Computed values

EAM (force field) run on NiAg (space group R-3m) finished: mean atomic volume = 14.6 Å³/atom
GGA-PBE run on B2 RuAl finished: mean atomic volume = 13.6 Å³/atom; vs experiment: volume = 13.39 Å³/atom (diffraction)
GGA-PBEsol run on PtCu5 (space group Cmmm), -1% uniaxial strain along [001] finished: mean atomic volume = 12.1 Å³/atom
GGA-PBEsol run on InGaSbAs (space group R3m) finished: mean atomic volume = 28.4 Å³/atom
PET-MAD-S 1.6 (machine-learned potential) run on Sn4C3Ge (space group Amm2) finished: mean atomic volume = 18.9 Å³/atom
GFN1-xTB (tight binding) run on wurtzite BP, +2% biaxial strain in the (0001) plane finished: mean atomic volume = 12.4 Å³/atom; vs experiment: unstrained BP (F-43m): volume = 11.68 Å³/atom (diffraction)
GGA-PBEsol run on AuAgSb (space group P4/nmm) finished: mean atomic volume = 20.7 Å³/atom
PBE+D3(BJ) run on VPtSSe3 (space group P3m1) finished: mean atomic volume = 19.3 Å³/atom
rVV10 run on ZrMo3Te8 (space group Pm), at 0.5 GPa finished: mean atomic volume = 26.9 Å³/atom
r²SCAN run on Hf3Ti2Ga3 (space group P63/mcm), +2.4% biaxial strain in the (0001) plane finished: mean atomic volume = 18.7 Å³/atom
MS2 run on rhombohedral Sb (space group R-3m) finished: mean atomic volume = 29.3 Å³/atom; vs experiment: volume = 30.21 Å³/atom (299 K, diffraction)
GGA-PBE run on HoCo12B6 (space group R-3m) finished: mean atomic volume = 9.9 Å³/atom
GGA-PBEsol run on LaRu4P12 (space group Im-3), +1% uniaxial strain along [001] finished: mean atomic volume = 15.3 Å³/atom
GGA-PBE run on zinc-blende ZnSe (space group F-43m), -1.5% biaxial strain in the (110) plane finished: mean atomic volume = 23.1 Å³/atom; vs experiment: unstrained ZnSe (F-43m): volume = 22.55 Å³/atom (diffraction)
MACE-MPA-0 (machine-learned potential) run on C54 TiGe2 finished: mean atomic volume = 16.0 Å³/atom; vs experiment: volume = 15.97 Å³/atom (diffraction)
GGA-PBEsol run on CoNi3Cu2Sn2 (space group Pm), +1.6% biaxial strain in the (010) plane finished: mean atomic volume = 13.0 Å³/atom
r2SCAN+D3(BJ) run on In4GaAlP6 (space group Cm) finished: mean atomic volume = 23.5 Å³/atom
GGA-PBEsol run on NbP (space group I41md), -3% biaxial strain in the (110) plane finished: mean atomic volume = 14.9 Å³/atom
MACE-MPA-0 (machine-learned potential) run on PtPdCo2Si4 (space group Pm), -2% uniaxial strain along [010] finished: mean atomic volume = 13.2 Å³/atom
CHGNet 0.3.0 (machine-learned potential) run on Ag5Zn8 (space group I-43m), -1.5% uniaxial strain along [111] finished: mean atomic volume = 16.1 Å³/atom; vs experiment: unstrained Ag5Zn8 (I-43m): volume = 15.62 Å³/atom (diffraction)
MACE-MPA-0 (machine-learned potential) run on MgInGaO4 (space group Imma) finished: mean atomic volume = 12.0 Å³/atom
GGA-PBEsol run on HfZrCSe (space group R3m), -1.2% biaxial strain in the (0001) plane finished: mean atomic volume = 15.7 Å³/atom
GGA-PBEsol run on Pb2TiTaO6 (space group P4/mmm), +0.5% uniaxial strain along [100] finished: mean atomic volume = 12.7 Å³/atom
GGA-PBEsol run on In3Ga4Sb2As5 (space group R3m) finished: mean atomic volume = 26.8 Å³/atom
PET-OMat-S (machine-learned potential) run on Sn2SiGe3 (space group P3m1) finished: mean atomic volume = 27.3 Å³/atom
rigid-ion Morse (force field) run on Ca2TiSnO6 (space group P4/mmm) finished: mean atomic volume = 12.2 Å³/atom
LDA run on In2GaSb2Bi (space group Imm2) finished: mean atomic volume = 33.1 Å³/atom
revPBE run on Co3Fe (space group Pm-3m) finished: mean atomic volume = 11.4 Å³/atom
LDA run on Ru3Ir (space group Pmm2) finished: mean atomic volume = 13.3 Å³/atom
LDA run on Ga4P3As (space group Amm2) finished: mean atomic volume = 20.2 Å³/atom
GGA-PBEsol run on Al3NPAs (space group P3m1), -2.4% biaxial strain in the (0001) plane finished: mean atomic volume = 17.0 Å³/atom
MACE-MPA-0 (machine-learned potential) run on KLiNb2O6 (space group R3) finished: mean atomic volume = 13.3 Å³/atom